## ordered Cd₀.₇₅Mg₀.₂₅Se in R3̄m
PET-OMat-S (machine-learned potential) results
volume per atom: 23.1 Å^3/atom

## AgAl in P6̄m2, (0001) plane strained biaxially by -1.6%
PET-OMat-S (machine-learned potential) results
volume per atom: 16.5 Å^3/atom
measured: unstrained AgAl (R-3m): volume 17.18 Å³/atom (diffraction)

## Y3C2Br in P-3m1, +1.5% biaxial strain in the (0001) plane
DFT (LDA) results
volume per atom: 18.9 Å^3/atom

## Ba₂NbSnO₆ in P4/mmm
PET-MAD-S 1.6 (machine-learned potential) results
volume per atom: 14.0 Å^3/atom

## HfZrSnS6 in P3m1
PBE+D3(BJ) results
volume per atom: 21.9 Å^3/atom

## NaSn₂As₂ in R3̄m, under 1 GPa pressure
DFT-PBEsol results
volume per atom: 24.8 Å^3/atom
measured: NaSn2As2 (R-3m) at ambient pressure: volume 25.55 Å³/atom (diffraction)

## ordered InP₀.₆As₀.₄ in R3m
DFT-PBEsol results
volume per atom: 26.5 Å^3/atom

## ordered Sc₀.₄In₀.₂Al₀.₄N in Immm, under 4.5 GPa pressure
DFT-PBEsol results
volume per atom: 10.3 Å^3/atom

## MgZn₂O₃ in Cm, (010) plane strained biaxially by -1%
DFT-PBE results
volume per atom: 12.2 Å^3/atom

## RuCoNi₂Al₄ in R3̄m
DFT-PBE results
volume per atom: 12.4 Å^3/atom

## In₃Ga₃AlSb₇ in R3m
DFT-PBE results
volume per atom: 32.8 Å^3/atom

## In4Ga2P3As3 in Cm, +1% uniaxial strain along [001]
DFT-PBEsol results
volume per atom: 24.9 Å^3/atom

## TlCu₂TaS₄ in Ama2
DFT-PBEsol results
volume per atom: 22.4 Å^3/atom
measured: volume 23.07 Å³/atom (diffraction)

## B2 MgAg
r2SCAN+rVV10 results
volume per atom: 17.7 Å^3/atom
measured: volume 18.00 Å³/atom (diffraction)

## rock-salt ScN in Fm3̄m
DFT-r2SCAN results
volume per atom: 11.5 Å^3/atom
measured: volume 11.46 Å³/atom (diffraction)

## Mo₆InSe₈ Chevrel phase, (0001) plane strained biaxially by -1%
PET-OMat-S (machine-learned potential) results
volume per atom: 21.1 Å^3/atom

## AlGe₂TaO₆ in Fm3̄m
PET-OMAD-S (machine-learned potential) results
volume per atom: 11.2 Å^3/atom

## rutile TiO₂
PBEsol+U results
volume per atom: 10.6 Å^3/atom
measured: volume 10.40 Å³/atom (diffraction)

## Ga4Br7 in R-3m
PET-MAD-S 1.6 (machine-learned potential) results
volume per atom: 32.3 Å^3/atom

## L12 Ni₃Ge in Pm3̄m, under 8 GPa pressure
SCAN results
volume per atom: 10.5 Å^3/atom

## CuPt-ordered GaP₀.₅As₀.₅, (112̄0) plane strained biaxially by -1.5%
PET-OMat-S (machine-learned potential) results
volume per atom: 21.8 Å^3/atom

## YScFe4 in F-43m
DFT-PBEsol results
volume per atom: 14.2 Å^3/atom

## Ta₄WCN₄ in P3m1
DFT-PBEsol results
volume per atom: 10.6 Å^3/atom

## Ga₂Al₂SnO₈ in C2/m
MACE-MPA-0 (machine-learned potential) results
volume per atom: 11.6 Å^3/atom

## HfMoSi in Ima2
DFT-PBEsol results
volume per atom: 16.0 Å^3/atom

## TaNb2N3 in P-6m2
DFT-PBEsol results
volume per atom: 10.6 Å^3/atom

## HfNbCN in R3m
DFT (LDA) results
volume per atom: 11.1 Å^3/atom

## ordered Ti₀.₅Zr₀.₅N in P4/mmm
DFT-PBEsol results
volume per atom: 10.7 Å^3/atom

## Ti₃C₂Ge MAX phase
DFT (LDA) results
volume per atom: 11.7 Å^3/atom

## LuGaO₃ in C2/m
WC results
volume per atom: 12.1 Å^3/atom

## RuAl in P6̄m2
DFT-PBE results
volume per atom: 14.2 Å^3/atom
measured: RuAl (Pm-3m): volume 13.39 Å³/atom (diffraction)

## Ag₂CuSn in Pmm2, (010) plane strained biaxially by +2%
PET-OMAD-S (machine-learned potential) results
volume per atom: 17.0 Å^3/atom